## ordered Hf0.5Zr0.5O2 in P-4m2
r2SCAN results
remark: without LO-TO splitting
highest optical phonon frequency at Γ: 660 1/cm

## AsBGaSb in P3m1
PBEsol results
remark: without LO-TO splitting
highest optical phonon frequency at Γ: 706 1/cm

## hexagonal close-packed aluminum, +1.5% shear strain between [1-100] and [11-20]
PET-OMAD-S (machine-learned potential) results
remark: without LO-TO splitting
highest optical phonon frequency at Γ: 304 1/cm

## ordered In0.25Ga0.75N in Pm, +2% uniaxial strain along [010], other dimensions held
PBE results
remark: without LO-TO splitting
highest optical phonon frequency at Γ: 644 1/cm

## alpha-quartz SiO2 in P3221
PBE+D4 results
remark: without LO-TO splitting
highest optical phonon frequency at Γ: 1104 1/cm
observed: highest zone-centre phonon 1157 cm⁻¹ (1.5 K, infrared reflectivity fit)

## rutile TiO2 in P42/mnm
PBEsol results
remark: without LO-TO splitting
highest optical phonon frequency at Γ: 797 1/cm
observed: highest zone-centre phonon 24.78 THz (rutile, B2g mode, Raman scattering)

## PbNi3S4 in Pmmm
PET-OMat-S (machine-learned potential) results
remark: without LO-TO splitting
highest optical phonon frequency at Γ: 403 1/cm

## InGa2PAs2 in P3m1, +3% uniaxial strain along [11-20], other dimensions held
GFN1-xTB (tight binding) results
remark: without LO-TO splitting
highest optical phonon frequency at Γ: 322 1/cm